Computed values

β-cristobalite SiO2 (I-42d, tetragonal) by optB88-vdW → calculated minimum direct energy gap 6.186 eV [measured: SiO2 (P42/mnm): optical gap = 8.75 eV (single crystal, 290 K, optical absorption threshold)]
MgZnGeS4 (I-4, tetragonal), +1.2% uniaxial strain parallel to [110] by DD-r2SCANH → calculated electronic band gap 4.13 eV
SrCO3 (R3m, rhombohedral), -1% uniaxial strain parallel to [1-100] by DFT-r2SCAN → strain energy Es 0.505 meV/atom, uniaxial tensile stress (negative in compression) -1.264 GPa
Y2CuAl (P4/mmm) by HSE12s → calculated electronic band gap 0.00 eV
Li2Ca2SbBi (P-6m2, hexagonal) by rVV10 → volume 25.6 Å3/atom
KYSSe (R3m, rhombohedral) by DFT-PBEsol → static dielectric constant 12.2
WPt3Cu2 (P4/mmm) by DFT-r2SCAN (remark: doubtful) → intrinsic resistivity at 300 K 12.8 μΩ cm
BaTiAs2O8 (C2/m, monoclinic) by DFT-PBEsol → K0 55 GPa
Ti2MoC2 (Cm, monoclinic) by SevenNet-l3i5 (machine-learned potential) → Γ-point frequency of the computational cell's topmost phonon branch 624.4 1/cm
TeO3 (R-3c), -3% biaxial strain in the (0001) plane by DFT-PBEsol (remark: doubtful: two programs disagree under PBEsol) → average κL at 300 K 54.44 W/mK, phonon thermal conductivity perpendicular to the c-axis at 300 K 45.88 W/mK, lattice thermal conductivity in the c direction at 300 K 71.55 W/mK, κl,avg (300 K, no isotope scattering) 56.46 W/mK
antifluorite Mg2Si by LC-ωPBE → calculated electronic band gap 4.31 eV [measured: band gap = 0.77 eV (antifluorite, 0 K)]
GeSi7C2 (R3m), -1% biaxial strain in the (0001) plane by HSE03 → volume 16.1 Å3/atom